Simulation summary

Task: estimate the DFT (PBEsol) result for MnFe2 (C2/m, No. 12) (+2.4% [001] uniaxial strain).
Answer: net magnetic moment μ 0.00 μB/atom

Q: What does DFT (PBE) give for ordered Cd0.5Zn0.5Te (R-3m, No. 166)?
A: The enthalpy of formation is -0.21 eV atom⁻¹.

Task: estimate the PET-OMat-S (machine-learned potential) result for L12 titanium trialuminide (Pm-3m, No. 221).
Answer: enthalpy of formation -0.38 eV atom⁻¹
Experiment gives TiAl3 (I4/mmm) a formation enthalpy of -149.6 kJ/mol (from fcc Al and alpha-Ti).

Task: estimate the DFT-LDA result for Cd2MnTe3 (Cm) (+2% uniaxial strain along [010]) (remark: doubtful).
Answer: directional harmonic mean hole mass ⟨1/mh*⟩⁻¹ 0.835 m_e

Task: estimate the r2SCAN meta-GGA result for AlCu (Pm-3m, No. 221).
Answer: average volume per atom 12.9 Å^3/atom
Experiment gives AlCu (C2/m) a volume of 14.03 Å³/atom (diffraction).

Task: estimate the PW91 result for NbP4 (P4/mmm, No. 123).
Answer: enthalpy of formation -0.29 eV atom⁻¹

Task: estimate the DFT (PBEsol) result for CdZn2SSe2 (P3m1) (at 0.5 GPa) (remark: doubtful).
Answer: static k value 10.1

Q: What does MACE-MPA-0 (machine-learned potential) give for ZrVC2 (R-3m, No. 166)?
A: The average volume per atom is 11.0 Å^3/atom.

Task: estimate the DFT (PBEsol) result for indium antimonide (P63/mmc, No. 194).
Answer: average volume per atom 27.7 Å^3/atom
Experimentally, InSb (F-43m) has a volume of 33.85 Å³/atom (diffraction).

Q: What does SCAN give for MgCdZn2Si2O8 (C2, No. 5) ((010)-plane biaxial strain: -1.5%)?
A: The electron band mass is 0.36 m_e.

Q: What does PW91 give for silver aluminum telluride (P-3m1, No. 164) ((0001)-plane biaxial strain: +3%)?
A: The average volume per atom is 26.1 Å^3/atom.
Measurements on unstrained AgAlTe2 (I-42d) find a volume of 29.31 Å³/atom (diffraction).

Task: estimate the DFT (PBE) result for Ga5AlN6 (Cm, No. 8) ((001)-plane biaxial strain: +3%).
Answer: calculated smallest direct gap 1.597 eV

Task: estimate the DFT (PBE) result for W3MoGeSi7 (I4mm, No. 107) ((110)-plane biaxial strain: -3%).
Answer: εzz (z normal to the (110) plane) 1.682 %

Task: estimate the DFT (PBEsol) result for AlBN2 (P3m1, No. 156) ((0001)-plane biaxial strain: +2%).
Answer: static k value 11.3

Q: What does r2SCAN meta-GGA give for LiCdC12 (P6/mmm, No. 191) (remark: doubtful: it includes the strain energy of another functional's geometry)?
A: The enthalpy of formation is -0.05 eV atom⁻¹.

Q: What does DFT-LDA give for ScInAlN3 (Imm2, No. 44)?
A: The directional harmonic mean hole mass ⟨1/mh*⟩⁻¹ is 0.525 m_e.

Task: estimate the DFT (PBE) result for HfZrSnO6 (P3m1) (at 7.5 GPa).
Answer: a 3.543 Å, c-axis length 8.947 Å, ρ_calc 8.269 g/cm^3, nearest-neighbor distance averaged over all atoms 2.180 Å, minimum distance from Zr to its nearest neighbors 2.182 Å and longest center-to-vertex distance in the Zr coordination polyhedron 2.255 Å

Task: estimate the DFT (PBEsol) result for ordered Ge0.25Si0.75O2 (C2, No. 5) (-1.6% [100] uniaxial strain).
Answer: a 6.965 Å, lattice constant b 7.086 Å, c-axis length 6.970 Å, ρ_calc 2.750 g/cm^3, nearest-neighbor distance averaged over all atoms 1.645 Å and minimum distance from O to its nearest neighbors 1.630 Å

Task: estimate the LDA (VWN) result for alpha-tin selenide.
Answer: calculated smallest direct gap 0.628 eV
As measured, it has a smallest direct gap of 1.2 eV (orthorhombic, 300 K).

Task: estimate the DFT-LDA result for FeNiSi2 (P21, No. 4) ((001)-plane biaxial strain: -3%).
Answer: total energy per atom referenced to zero strain 27.24 meV atom⁻¹ and average in-plane stress (tensile positive) -14.37 GPa

Q: What does r2SCAN meta-GGA give for Sr2HfTiO6 (Pmm2, No. 25) (remark: doubtful: it includes the strain energy of another functional's geometry)?
A: The enthalpy of formation is -3.58 eV atom⁻¹.

Task: estimate the r2SCAN meta-GGA result for cadmium metastannate (C2/m, No. 12).
Answer: average volume per atom 13.7 Å^3/atom

Task: estimate the SevenNet-0 (machine-learned potential) result for Pb2SbTaO6 (Amm2).
Answer: enthalpy of formation -1.74 eV atom⁻¹

Task: estimate the DFT (PBE) result for NbAlN2 (P-3m1, No. 164) ((0001)-plane biaxial strain: +2.4%).
Answer: εzz (z normal to the (0001) plane) -0.729 %

Task: estimate the rev-vdW-DF2 result for InB7N8 (Amm2, No. 38).
Answer: enthalpy of formation -0.83 eV atom⁻¹

Q: What does MACE-MPA-0 (machine-learned potential) give for ordered Hf1.5Ti0.5N (Amm2, No. 38)?
A: The enthalpy of formation is -1.29 eV atom⁻¹.

Q: What does PBE+U give for Rb4Cu3CoF12 (Amm2, No. 38)?
A: The calculated E_CBM − E_VBM over the mesh k-points only (may exceed the true Eg, taken as 0 if below 0.1 eV) is 0.00 eV.

Q: What does DFT (PBEsol) give for ZrTa6C7 (R-3m, No. 166) (-1% [0001] uniaxial strain)?
A: The average transverse strain is 0.267 %.

Task: estimate the r2SCAN meta-GGA result for scandium (P6/mmm, No. 191).
Answer: density of states within about 0.4 eV of the Fermi energy 1.679 states/eV per atom, shear modulus (VRH average) 31.60 GPa, Hill Young's modulus EH 79.61 GPa, energy relative to hcp 43.54 meV atom⁻¹, Poisson's ratio (Hill) 0.260 and aggregate compressional wave velocity VP 5.668 km/s
Experiment gives Sc (P63/mmc) a longitudinal speed of sound of 5.57 km/s (polycrystal, transducer transit time). Experiment gives Sc (hexagonal, P63/mmc) a Young's modulus of 74.4 GPa. Experiment gives Sc (α, P63/mmc) a Poisson's ratio of 0.279. Experiment gives Sc (α, close-packed hexagonal, P63/mmc) a shear modulus of 29.1 GPa (300 K).

Task: estimate the DFT (PBEsol) result for Al4P2AsSb (Pmm2, No. 25).
Answer: longest center-to-vertex distance in the Sb coordination polyhedron 2.613 Å

Q: What does DFT (PBEsol) give for NbTi2O6 (C222, No. 21)?
A: The average volume per atom is 21.0 Å^3/atom.

Task: estimate the PBE+D3 result for LiHZnP2O7 (P-1) (remark: doubtful: it includes the strain energy of another functional's geometry).
Answer: enthalpy of formation -1.99 eV atom⁻¹